First-principles data

formula, symmetry, case, functional, volume [Å³ per atom], expt.
V2Al3, C2/m, -1% uniaxial deformation along [001], r²SCAN, 14.3, -
Sn2Si2Ge, R3m, -2.4% uniaxial deformation along [0001], PET-OMat-S (machine-learned potential), 26.7, -
Rh2CuSn, P4/mmm, -, HSE06, 14.6, Rh2CuSn (Fm-3m): volume = 14.51 Å³/atom (diffraction)
BaSrSc2Te6, Cm, -, PBEsol, 35.6, -
lithium boron nitride (Li3BN2), P4_2/mnm, at 5 GPa, SOGGA, 8.6, Li3BN2 (P42/mnm) at ambient pressure: volume = 9.45 Å³/atom (diffraction)
La3SbAs2, Immm, -, HSE06, 31.3, -
ZrV3C4, Pmmm, -, HSEsol, 9.6, -
Si3Ge3N8, R-3m, -, r²SCAN, 9.0, -
Sc2Te2S, R-3m, -, r2SCAN+D3(BJ), 25.9, -
CdZn3S3Te, P3m1, at 1 GPa, PBEsol, 22.3, -
ZnCd3O4, Pmmm, -, HSEsol, 11.9, -
MgHgSn2P4, I-4, -1.6% uniaxial strain along [001], PBEsol, 24.8, -